When intermetallic MoNi [No. 123] is calculated with r2SCAN meta-GGA, the crystallographic density D_x is 9.95 g/cm^3, the cohesive energy (E_coh) is 5.09 eV per atom and the density of states at the Fermi level is 1.04 per eV per atom.

When the cobalt palladium chloride CoPd₂Cl₆ [No. 162] is calculated with r2SCAN+U, the ΔH_f is -0.74 eV per atom.

When Mn2CrTiS6 [C2] is calculated with r2SCAN meta-GGA, the ΔH_f is -1.14 eV per atom.

When the sodium molybdenum oxide Na₄MoO₅ [No. 2] is calculated with DFT (PBE), the ΔH_f is -1.87 eV per atom.

When perovskite KNiF3 [Pm-3m] is calculated with r2SCAN+rVV10, the crystallographic density D_x is 4.09 g/cm^3 and the cohesive energy (E_coh) is 4.38 eV per atom. In experiments on it, the density is 3.986 g/cm³ (cubic perovskite, 298 K, X-ray density).

When Sr₂NH₂(NH₂) [No. 44] is calculated with HSE06 hybrid DFT, the computed band gap E_g is 3.38 eV.

We ran r2SCAN+rVV10 on GaCrSe2 [R-3m] and found that its ΔH_f is -0.57 eV per atom.

We ran r2SCAN meta-GGA on the cesium chromium selenide Cs₂CrSe₂ [No. 72] and found that its magnetic moment per atom is 0.00 μ_B/atom.

When intermetallic LuCo₂Al₂ [No. 164] is calculated with r2SCAN meta-GGA, the volume per atom is 16.3 Å3/atom.

When the silver magnesium titanium sulfide Ag₂MgTiS₄ [No. 12] is calculated with r2SCAN meta-GGA, the magnetic moment per atom is 0.00 μ_B/atom.

We ran r2SCAN meta-GGA on intermetallic Sc₅Mg [No. 166] and found that its volume per atom is 24.7 Å3/atom.

We ran r2SCAN+rVV10 on Ne₂MoS₂ [No. 164] and found that its magnetic moment per atom is 0.00 μ_B/atom.

We ran r2SCAN meta-GGA on the strontium beryllium tungsten oxide Sr₃Be₃W₂O₁₂ [No. 230] and found that its crystallographic density D_x is 6.22 g/cm^3, its decomposition energy ΔE_d (compound minus competing phases) is 127 meV/atom and its cohesive energy (E_coh) is 6.16 eV per atom.

When silver(I) chloride [No. 160] is calculated with HSE06 hybrid DFT, the computed band gap E_g is 0.69 eV. As measured, AgCl (Fm-3m) has a band gap of 3.29 eV (indirect).

When LiSr2AlO4 [I-4] is calculated with HSE06 hybrid DFT, the magnetic moment per atom is 0.00 μ_B/atom.

When BaSi₇P₁₀ [No. 1] is calculated with r2SCAN meta-GGA, the magnetic moment per atom is 0.00 μ_B/atom.

When the sodium iron sulfide NaFe₄S₄ [No. 65] is calculated with DFT-LDA, the volume per atom is 16.1 Å3/atom.

When barium selenate [No. 63] is calculated with r2SCAN meta-GGA, the volume per atom is 18.4 Å3/atom. When BaSeO4 (Pnma) is measured, the volume is 15.63 Å³/atom (293 K, diffraction).

We ran r2SCAN, from the Fermi surface on intermetallic Hf₃CuAu₂In₃ [No. 115] and found that its average plasma frequency is 0.23 eV.

We ran r2SCAN+U on FeAlN₂F₆ [No. 46] and found that its maximum on-site magnetic moment is 4.11 μ_B, its saturation magnetization is 0.00 T and its FM stabilisation energy against the most favourable competing order is -41 meV per magnetic atom.

We ran DFT (PBE) on Sc4Hf3O12 [P-1] and found that its crystallographic density D_x is 6.68 g/cm^3, its decomposition energy ΔE_d (compound minus competing phases) is 25 meV/atom and its cohesive energy (E_coh) is 7.34 eV per atom.

When Ru7B3 [P63mc] (compare: mixture) is calculated with RPBE against the same mixture, the RPBE reaction energy for formation from the competing phases is 56 meV/atom.

We ran an independent-particle absorption spectrum with spin-orbit coupling (PBE, with HSE06's shift) on the potassium yttrium copper sulfide KY₂CuS₄ [No. 63] (gap: HSE06, wavelength: 589, thickness: 500) and found that its computed absorption onset relative to the band gap with spin–orbit coupling is 0.33 eV, its polarization-dependent absorption edge shift including spin-orbit effects is 0.09 eV, its linear absorption coefficient at a wavelength of 589 nm including spin-orbit effects is 0.03 per μm, its maximum theoretical photovoltaic efficiency of a 500 nm thick absorber layer including spin-orbit coupling is 11.9 %, its index of refraction at λ = 589 nm with spin–orbit interaction is 2.64 and its optical birefringence at λ = 589 nm with spin-orbit interaction is 0.162.

When MgTe [F-43m] is calculated with r2SCAN+rVV10, the ΔH_f is -1.03 eV per atom. Experimentally, MgTe (wurtzite, P63mc) has a formation enthalpy of -209.3 kJ/mol (298 K).

We ran r2SCAN meta-GGA on K4Au3I [R-3m] and found that its crystallographic density D_x is 5.51 g/cm^3 and its cohesive energy (E_coh) is 2.49 eV per atom.

We ran HSE06 hybrid DFT on Cs₃Sn₂I₃Cl₄ [No. 139] and found that its computed band gap E_g is 1.89 eV.

We ran r2SCAN meta-GGA on the strontium magnesium hydride SrMgH₄ [No. 36] and found that its ΔH_f is -0.49 eV per atom.

When intermetallic LiRaIr [No. 194] is calculated with r2SCAN meta-GGA, the magnetic moment per atom is 0.00 μ_B/atom.

When K2Si5S11 [P1] is calculated with r2SCAN+rVV10, the ΔH_f is -0.93 eV per atom.

When MnFeO3 [R3] is calculated with r2SCAN+U, the magnetic moment per atom is 0.20 μ_B/atom.

When ordered CaMnSb₀.₅As₁.₅ [No. 44] is calculated with r2SCAN+rVV10, the ΔH_f is -0.87 eV per atom.

When the gadolinium gold silicide GdAu₂Si₂ [No. 139] is calculated with r2SCAN meta-GGA, the crystallographic density D_x is 10.88 g/cm^3, the decomposition energy ΔE_d (compound minus competing phases) is -26 meV/atom, the cohesive energy (E_coh) is 4.64 eV per atom and the density of states at the Fermi level is 0.23 per eV per atom.